Computed values

Compound & Symmetry & Theory & Atomic volume [Å^3/atom] & measured \\
\hline
Ba₃TiS₅ & I4/mcm & DFT-r2SCAN & 27.9 & volume 27.40 Å³/atom (diffraction) \\
Li₂SmAu₃ & P4/mmm & DFT-r2SCAN & 18.6 & - \\
chalcopyrite CuBSe₂ & - & r2SCAN+rVV10 & 16.7 & - \\
Ag₈Hg₁₆PdIn₇Se₃₂ & P1 & r2SCAN+rVV10 & 27.9 & - \\
CaMg₂P₂ & P3̄m1 & DFT-HSE06 & 21.5 & - \\
HfGe₁₅Te₈Se₈ & P1 & DFT-r2SCAN & 27.1 & - \\
Sc₅AsS₄ & C2/m & r2SCAN+rVV10 & 18.1 & - \\
Ba₂Ag₅Sn₃ & P4mm & r2SCAN+rVV10 & 26.2 & - \\
Ag₂MgSnSe₄ & I4̄2m & r2SCAN+rVV10 & 27.0 & - \\
LiNi₉O₁₀ & P1̄ & DFT-r2SCAN & 8.9 & - \\
Tl₂HgBr₈ & C2/m & r2SCAN+rVV10 & 31.6 & - \\
BaSrPrNbO₆ & P1̄ & HSEsol & 15.1 & - \\
BaS₃ & P4̄2₁m & DFT-HSE06 & 25.1 & BaS3 (P21212): volume 24.16 Å³/atom (diffraction) \\
fluorite-type CoSi₂ & Fm3̄m & DFT-PBEsol & 12.5 & volume 12.87 Å³/atom (diffraction) \\
Y₃Hf(PO₄)₄ & P1 & DFT-r2SCAN & 11.1 & - \\
In4Sb2S9 & P21/m & r2SCAN+rVV10 & 23.7 & - \\